[MS-B86bl] ZnTa2O6 (space group C2/m): cell volume per atom = 12.6 Å³ per atom; vs lab value: ZnTa2O6 (Pbcn): volume 11.32 Å³/atom (diffraction)
[HSE] Ag4CoFePd6 (space group I4/mmm) (remark: not the ground state): cell volume per atom = 15.6 Å³ per atom
[rigid-ion Morse (force field)] MgBaO2 (space group P4/nmm), P = 4 GPa: cell volume per atom = 14.6 Å³ per atom
[r²SCAN] NaKAsH (space group P3m1): cell volume per atom = 24.7 Å³ per atom